Q: What does GGA-PBE give for beta-cristobalite SiO<sub>2</sub> [I-42d] (at 5 GPa)?
A: The static dielectric constant is 4.2.
In experiments on SiO2 (amorphous, fused silica) at ambient pressure, the static permittivity is 4 (DC).

Q: What does GGA-PBEsol give for ScGaAl2N4 [Pm] (+1.5% uniaxial strain along [010])?
A: The static dielectric constant is 10.8.

Q: What does GGA-PBEsol give for Zn<sub>2</sub>Mg<sub>2</sub>SSe<sub>3</sub> [P3m1] (-1% biaxial strain in the (0001) plane)?
A: The static dielectric constant is 8.4.

Task: estimate the GGA-PBE result for rock-salt NaF [Fm-3m].
Answer: static dielectric constant 5.4
Experimentally, it has a static permittivity of 5.1 (NaCl structure, single crystal, 298 K).

Q: What does GGA-PBE give for calcite-type ScBO<sub>3</sub> (at 1.5 GPa)?
A: The static dielectric constant is 14.7.

Q: What does GGA-PBEsol give for AlLiNa<sub>2</sub>H<sub>6</sub> [Fm-3m] (-2% uniaxial strain along [110])?
A: The static dielectric constant is 11.6.

Q: What does GGA-PBEsol give for ThOSe [P4/nmm] (on the lattice of ThOTe) (remark: doubtful)?
A: The static dielectric constant is 40.1.

Q: What does GGA-PBEsol give for LaH<sub>2</sub>F [P6/mmm] (+1% uniaxial strain along [11-20])?
A: The static dielectric constant is 14.8.

Task: estimate the PBE+D3(BJ) result for YI<sub>3</sub> [P-31m] (on the lattice of BiI3).
Answer: static dielectric constant 7.4

Task: estimate the r²SCAN result for 4H-ZnS [P63mc] (started as P63mc).
Answer: static dielectric constant 8.5
Measurements on ZnS (F-43m) find a static permittivity of 8.32 (experimental value quoted from earlier work).

Task: estimate the GGA-PBE result for βII-VLi<sub>3</sub>O<sub>4</sub>.
Answer: static dielectric constant 7.0
Experimentally, it has a static permittivity of 6.65 (powder, microwave dielectric measurement).

Q: What does r²SCAN give for In2AlGaP3As [Pmm2] (at 3 GPa)?
A: The static dielectric constant is 11.5.

Task: estimate the DFT-LDA result for AlScLa<sub>2</sub>O<sub>6</sub> [R-3].
Answer: static dielectric constant 31.0

Q: What does GGA-PBEsol give for wurtzite GaP [P6<sub>3</sub>mc] (-1% uniaxial strain along [11-20])?
A: The static dielectric constant is 12.2.
Measurements on unstrained GaP (cubic, F-43m) find a static permittivity of 11.1.

Q: What does GGA-PBEsol give for TiO<sub>2</sub>-II?
A: The static dielectric constant is 67.6.
In experiments on TiO2 (rutile, P42/mnm), the static permittivity is 85 (microwave substrate).

Task: estimate the GGA-PBEsol result for Al<sub>3</sub>P<sub>2</sub>As [I-4m2].
Answer: static dielectric constant 10.9

Q: What does GGA-PBE give for Li<sub>2</sub>ClBr [R-3m] (+0.75% shear strain between [1-100] and [0001])?
A: The static dielectric constant is 17.3.

Task: estimate the GGA-PBEsol result for AlGaP<sub>2</sub> [P3m1].
Answer: static dielectric constant 11.5

Q: What does GGA-PBE give for Be4Se3S [P-43m]?
A: The static dielectric constant is 7.7.

Task: estimate the GGA-PBE result for MgBaS<sub>2</sub> [R-3m] (on the lattice of SrMgS2).
Answer: static dielectric constant 13.7

Task: estimate the r²SCAN result for AcCl3 [P63/m] (on the lattice of AcBr3).
Answer: static dielectric constant 10.5

Q: What does GGA-PBE give for MgNaAs [P4/nmm] (-0.75% uniaxial strain along [001]) (remark: doubtful)?
A: The static dielectric constant is 18.7.

Task: estimate the GGA-PBEsol result for wurtzite SiC (-1% biaxial strain in the (0001) plane).
Answer: static dielectric constant 10.5
In the lab, unstrained SiC (α, P63mc) shows a static permittivity of 9.7 (298 K, DC).

Task: estimate the GGA-PBE result for AlInN<sub>2</sub> [R-3m] (on the lattice of ScAlN2).
Answer: static dielectric constant 23.2